{"compound": "Li3SI", "space_group": "R3", "method": "PET-MAD-S 1.6 (machine-learned potential)", "mean atomic volume [Å³/atom]": 21.2}
{"compound": "Hf2Zr2TiN5", "space_group": "R-3m", "system": "under biaxial strain of -1% in the (0001) plane", "method": "SevenNet-l3i5 (machine-learned potential)", "mean atomic volume [Å³/atom]": 11.4}
{"compound": "Pt4Pd", "space_group": "C2/m", "system": "+0.5% biaxial strain in the (001) plane", "method": "PBEsol", "mean atomic volume [Å³/atom]": 15.0}
{"compound": "Co10NiCu", "space_group": "P3m1", "method": "MACE-MPA-0 (machine-learned potential)", "mean atomic volume [Å³/atom]": 11.0}
{"compound": "HgZnS2", "space_group": "P6_3mc", "system": "[1-100] axis strained uniaxially by +2.25%", "method": "PET-OMAD-S+D3(BJ) (machine-learned potential)", "mean atomic volume [Å³/atom]": 21.6}
{"compound": "Hf3GeO8", "space_group": "P-4m2", "system": "at 12 GPa", "method": "PBE", "mean atomic volume [Å³/atom]": 10.4}
{"compound": "CdZnO2", "space_group": "P3m1", "method": "PBEsol", "mean atomic volume [Å³/atom]": 14.0}
{"compound": "Ag3In", "space_group": "P-3m1", "measured": "Ag3In (Pm-3m): volume 17.79 Å³/atom (diffraction)", "method": "LAK", "mean atomic volume [Å³/atom]": 21.0}